Y3ZrSn2 in P-4m2; PET-OMAD-S (machine-learned potential); volume 27 Å³ per atom
orthorhombic Ca4Co2NiPtN4 in Fmmm; PBEsol; volume 15 Å³ per atom
tetragonal CaPdAlSi2 in I-4m2; LAK; volume 18 Å³ per atom
monoclinic Ba2Fe2Rh2BiAs3 in C2; HSE06; volume 22 Å³ per atom
AgGaTeS in I212121; PET-OMAD-S+D3(BJ) (machine-learned potential); volume 24 Å³ per atom
cubic Ta3Pd in Pm-3n; MACE-MPA-0 (machine-learned potential); volume 17 Å³ per atom
tetragonal Ga3BN2P2 in P-4m2; r²SCAN-L; volume 14 Å³ per atom
rhombohedral RbIrSe2 in R3m; r²SCAN; volume 24 Å³ per atom
AgCuCdSnTe4 in I-4; PBEsol; volume 31 Å³ per atom
monoclinic Zn3SeTe2 in Cc; PBEsol; volume 26 Å³ per atom
cubic NbRuMo2 in F-43m; HSE06; volume 15 Å³ per atom
trigonal thallium(I) selenide in P-3m1; HSE03; volume 35 Å³ per atom
hexagonal Mg5ZnO6 in P-6m2, (11-20) biaxial strain, ε = +2%; r²SCAN; volume 11 Å³ per atom
BeO in P63/m, at 3 GPa; PBEsol; volume 8 Å³ per atom [measured: BeO (P63mc) at ambient pressure: volume = 6.90 Å³/atom (diffraction)]
Sn7Ge6PbSi2 in Pm; PBEsol; volume 28 Å³ per atom
tetragonal Cu2Co2PtNi in P4/mmm, (001) biaxial strain, ε = -1%; PBEsol; volume 12 Å³ per atom
Mg6La4CuAg in Fmm2; HSE06; volume 27 Å³ per atom
Zr3IrGa5 in P-62m; PBEsol; volume 17 Å³ per atom
In4As2PSb in I-4; HSE06; volume 29 Å³ per atom
Sc2S in P-3m1, +2.4% uniaxial strain along [1-100]; HSE06; volume 21 Å³ per atom
monoclinic BaCu2Sn2 in C2/m; HSE06; volume 25 Å³ per atom
monoclinic CdZn2SeTe2 in P2; r²SCAN; volume 26 Å³ per atom
wurtzite cadmium selenide, (11-20) biaxial strain, ε = +1.6%; PET-OMAD-S (machine-learned potential); volume 29 Å³ per atom [measured: unstrained CdSe (P63mc): volume = 28.05 Å³/atom (diffraction)]
monoclinic SbInSe2Te in Cm; r²SCAN+D3(BJ); volume 28 Å³ per atom
MoVS4 in P-6m2; r²SCAN+rVV10; volume 18 Å³ per atom
TiS in P63/mmc; TPSS; volume 15 Å³ per atom [measured: volume = 15.18 Å³/atom (diffraction)]
hexagonal Mo2CSi in P63/mmc; PBEsol; volume 13 Å³ per atom
rhombohedral Ni3AgAu2In6 in R-3, (0001) biaxial strain, ε = +4.5%; HSE12; volume 21 Å³ per atom
tetragonal Mn4Fe2GeSi in P-4m2, at 8 GPa; HSE06 (remark: doubtful: the run may have ended in a false, metastable or unconverged electronic or spin state); volume 13 Å³ per atom
tetragonal mercurous bromide in I4/mmm; HSE06+D3; volume 32 Å³ per atom [measured: volume = 30.00 Å³/atom (diffraction)]
orthorhombic In3Ga2P3As2 in Imm2; MACE-MPA-0 (machine-learned potential); volume 25 Å³ per atom
trigonal Ga3Al5P8 in P3m1; PET-MAD-S 1.6 (machine-learned potential); volume 20 Å³ per atom